When tetragonal barium lead hafnium oxide (BaPbHf₂O₆) (P4/mmm) is calculated with GGA-PBEsol (remark: doubtful), the hole mass (harmonic mean over directions) is 1.518 m_e.
We ran SevenNet-l3i5 (machine-learned potential) on tetragonal cerium lanthanum tantalum selenide (CeLaTa₂Se₂) (P4mm) and found that its energy of formation is -0.64 eV per atom.
When hexagonal Mo1 Nb1 S2 Se2 (P-6m2) (m/n superlattice, m = 4, n = 4) is calculated with GFN1-xTB (tight binding) (remark: doubtful: it relaxed to a cell whose proportions differ from the given one's by over 8%), the density of states within about 0.4 eV of the Fermi level is 0.515 states/eV per atom.
We ran PET-OMAD-S (machine-learned potential) on monoclinic Al2 Ge1 Si1 Y2 (C2/m) (m/n superlattice, m = 2, n = 2) and found that its volume is 19.5 Å³ per atom.
When tetragonal titanium tungsten oxide (TiWO₄) (P-42₁m) (m/n superlattice, m = 2, n = 2) is calculated with GGA-PBE, the energy of formation is -2.42 eV per atom.
We ran PW91 on tetragonal RhPt intermetallic (P4/nmm) (m/n superlattice, m = 2, n = 2) and found that its calculated band gap is 0.00 eV.
We ran optB86b-vdW on LiAl3 (I4/mmm) and found that its density of states within about 0.4 eV of the Fermi level is 0.338 states/eV per atom.
When trigonal Co1 Ni1 S1 Se1 (P3m1) (m/n superlattice, m = 1, n = 1) is calculated with GGA-PBE, the volume is 14.0 Å³ per atom.
When trigonal Li₂Ag₃Au₃ intermetallic (P-3m1) (m/n superlattice, m = 2, n = 2) is calculated with GGA-PBEsol, the volume is 15.9 Å³ per atom.
We ran GGA-PBEsol on a sheet of WTe2 (two layers, turned 180°, Te over a hollow) and found that its ionization potential is 4.77 eV.
When ZrSnGeSiO8 (Pm) (2 + 2 superlattice) is calculated with GGA-PBEsol, the density is 5.774 g/cm³, the mean distance to the nearest neighbour is 1.906 Å, the lattice constant a is 9.058 Å, the lattice constant b is 3.024 Å, the lattice constant c is 9.211 Å and the β of the conventional cell is 90.48 °.
When orthorhombic zinc cadmium sulfide (ZnCdS₂) (Pmmn) (m/n superlattice, m = 4, n = 4) is calculated with PET-MAD-S 1.6 (machine-learned potential), the volume is 18.2 Å³ per atom.
We ran GGA-PBEsol on orthorhombic Co2 Fe2 Ni2 Pd1 Pt1 (Pmmm) (m/n superlattice, m = 1, n = 1) and found that its energy of formation is -0.07 eV per atom.
When Hf3ZrSiCN2 (P1) (2 + 2 superlattice) is calculated with PET-MAD-S 1.6 (machine-learned potential), the shear modulus (Hill average) is 100.4 GPa, the Young's modulus (Hill average) is 249.6 GPa, the Poisson's ratio (Hill average) is 0.243, the longitudinal speed of sound in a polycrystal is 5.386 km/s, the transverse speed of sound in a polycrystal is 3.137 km/s and the elastic Debye temperature is 428.4 K.
We ran PET-OMAD-S (machine-learned potential) on gallium arsenide (GaAs) and found that its volume is 22.7 Å³ per atom. Measurements on GaAs (F-43m) find a volume of 22.59 Å³/atom (diffraction).
We ran r²SCAN on monoclinic bismuth antimonide (BiSb) (P2/m) (m/n superlattice, m = 1, n = 1) and found that its volume is 34.4 Å³ per atom.
When orthorhombic Ge2 Mo1 Si2 Zr1 (Amm2) is calculated with PET-OMAD-S (machine-learned potential), the bulk modulus is 147 GPa.
When Cd3ZnS2Se2 (Pm) is calculated with GGA-PBEsol, the mean distance from S to its 4 nearest neighbours is 2.485 Å.
We ran SCAN on orthorhombic Al2 Co2 Nb1 Pt2 Ti1 (Pmmm) (m/n superlattice, m = 1, n = 1) (remark: doubtful: the average over energy may be far from the value at the Fermi level itself, and can even change the other way) and found that its density of states within about 0.4 eV of the Fermi level is 0.800 states/eV per atom.
When monoclinic Al1 As2 Co2 Cu2 Ga1 (P2₁) (m/n superlattice, m = 2, n = 2) is calculated with GGA-PBEsol, the density of states within about 0.4 eV of the Fermi level is 0.450 states/eV per atom.
We ran RPBE on triclinic Bi1 Ga1 Sb2 Se6 (P1) (m/n superlattice, m = 2, n = 2) and found that its hole mass (harmonic mean over directions) is 0.650 m_e.
We ran rigid-ion Morse (force field) on tetragonal titanium tin oxide (TiSnO₄) (P-42₁m) (m/n superlattice, m = 2, n = 2) and found that its shear modulus (Hill average) is 125.5 GPa, its Young's modulus (Hill average) is 316.4 GPa, its Poisson's ratio (Hill average) is 0.260, its longitudinal speed of sound in a polycrystal is 8.242 km/s, its transverse speed of sound in a polycrystal is 4.694 km/s and its elastic Debye temperature is 694.3 K.
We ran WC on rhombohedral CuRh intermetallic (R-3m) (m/n superlattice, m = 1, n = 1) and found that its Drude plasma energy (mean over directions) is 7.042 eV, its Drude plasma energy (in the basal plane) is 7.509 eV, its Drude plasma energy (along c) is 6.001 eV, its resistivity times mean free path, ρλ (mean over directions) is 4.981 10⁻¹⁶ Ω m², its resistivity times mean free path, ρλ (in the basal plane) is 4.806 10⁻¹⁶ Ω m² and its resistivity times mean free path, ρλ (along c) is 5.374 10⁻¹⁶ Ω m².
When aluminum antimonide (AlSb) is calculated with DFT-LDA, the energy of formation is -0.20 eV per atom. As measured, it has a formation enthalpy of -50.2 kJ/mol.
We ran GGA-PBE on monoclinic TiTaMo₂ intermetallic (C2/m) and found that its density is 10.61 g/cm³, its mean distance to the nearest neighbour is 2.725 Å, its lattice constant a is 5.654 Å, its lattice constant b is 8.821 Å, its lattice constant c is 2.830 Å and its β of the conventional cell is 111.1 °.
When a freestanding sheet of cadmium chloride (CdCl₂) is calculated with HSE, the calculated smallest direct gap is 5.386 eV.
When monoclinic Ge1 Ni1 Pt1 Si1 (P2₁) (m/n superlattice, m = 2, n = 2) is calculated with PET-OMat-S (machine-learned potential), the shear modulus (Hill average) is 45.16 GPa and the Young's modulus (Hill average) is 122.7 GPa.
We ran r2SCAN+rVV10 on orthorhombic indium aluminum gallium nitride (InAlGaN₃) (Pmm2) (m/n superlattice, m = 1, n = 1) and found that its hole mass (harmonic mean over directions) is 0.534 m_e.
When PbSnTeSe (P4/mmm) is calculated with r2SCAN+rVV10 (remark: doubtful: it includes the strain energy of another functional's geometry), the energy of formation is -0.44 eV per atom.
We ran SevenNet-l3i5 (machine-learned potential) on monoclinic platinum nickel palladium germanide (Pt₂NiPdGe₄) (Pm) (m/n superlattice, m = 1, n = 1) and found that its bulk modulus is 130 GPa.
When monoclinic H2 La1 O4 Y1 (Pm) (m/n superlattice, m = 1, n = 1) is calculated with GGA-PBE (remark: doubtful: it includes the strain energy of another functional's geometry), the energy of formation is -2.60 eV per atom.
We ran PBE+D3(BJ) on a freestanding sheet of yttrium chloride (YCl) (parallel-stacked bilayer, Cl on top of Cl) and found that its binding energy of the two layers is 0.167 J/m².